{"formula": "orthorhombic HfNTi", "sg": "Cmmm", "case": "uniaxial strain ∥ [100]: -1.5%, transverse dimensions constant", "xc": "GGA-PBEsol", "density of states within about 0.2 eV of the Fermi level [states/eV per atom]": 0.453, "energy relative to the unstrained cell [meV/atom]": 3.918, "uniaxial stress, positive in tension [GPa]": -6.122}
{"formula": "trigonal Cd₂P₂Sr", "sg": "P3̄m1", "xc": "HSE", "calculated smallest direct gap [eV]": 1.662, "measured": "band gap 1.29 eV (a direct gap, at 298 K, by photoluminescence, on a powder)"}
{"formula": "trigonal ordered Ge₀.₅Si₀.₅C", "sg": "P3m1", "case": "P3m1-type order, 38% pairs of dissimilar atoms", "xc": "GFN1-xTB (tight binding)", "energy relative to the P3m1 order with 25% unlike pairs [meV/atom]": -5.375}
{"formula": "tetragonal ordered BaHf₀.₅Zr₀.₅O₃", "sg": "P4/mmm", "xc": "GGA-PBE", "remark": "doubtful", "hole mass (harmonic mean over directions) [m_e]": 1.218}
{"formula": "orthorhombic ClCu₂Li₂N", "sg": "Immm", "case": "biaxial ε_∥ = +1.5%, (010) plane", "xc": "r²SCAN", "remark": "doubtful", "electron effective mass [electron masses]": 0.67}
{"formula": "tetragonal N₂ScY", "sg": "P4/mmm", "xc": "LDA", "volume [Å³ per atom]": 12.5}
{"formula": "trigonal S₄SnZr", "sg": "P3m1", "xc": "GLLB-SC", "calculated smallest direct gap [eV]": 2.473}
{"formula": "lead iodide", "case": "atomically thin sheet", "xc": "PW91", "calculated smallest direct gap [eV]": 2.929}
{"formula": "TaSnS3Se", "case": "sheet, +1% biaxial strain in its plane", "xc": "GGA-PBE", "work function [eV]": 5.39}
{"formula": "orthorhombic AlCu₉IrPt", "sg": "Imm2", "case": "biaxial ε_∥ = -1.5%, (001) plane", "xc": "MACE-MPA-0 (machine-learned potential)", "volume [Å³ per atom]": 12.6}
{"formula": "2H-silicon carbide", "xc": "GGA-PBEsol", "volume [Å³ per atom]": 10.4, "measured": "volume 10.34 Å³/atom (diffraction)"}
{"formula": "InGa3Se4", "sg": "P3m1", "xc": "PBEsol+D3(BJ)", "calculated band gap [eV]": 0.53}
{"formula": "tetragonal ordered CsGeCl₁.₅Br₁.₅", "sg": "P4̄m2", "xc": "PW91", "volume [Å³ per atom]": 33.6}
{"formula": "tetragonal AsIn₃Sb₂", "sg": "I4̄m2", "xc": "PET-OMAD-S (machine-learned potential)", "shear modulus (Hill average) [GPa]": 21.63, "Young's modulus (Hill average) [GPa]": 56.03, "elastic constant C11 [GPa]": 78.97, "elastic constant C12 [GPa]": 22.18, "elastic constant C13 [GPa]": 36.31, "elastic constant C33 [GPa]": 62.30}
{"formula": "rhombohedral MgPbSSe", "sg": "R3m", "case": "pressurized to 6 GPa", "xc": "RPBE", "calculated band gap [eV]": 1.80}
{"formula": "orthorhombic AsMnO₄Rb", "sg": "Pnma", "xc": "r²SCAN", "largest spin moment on one atom [μB]": 4.490}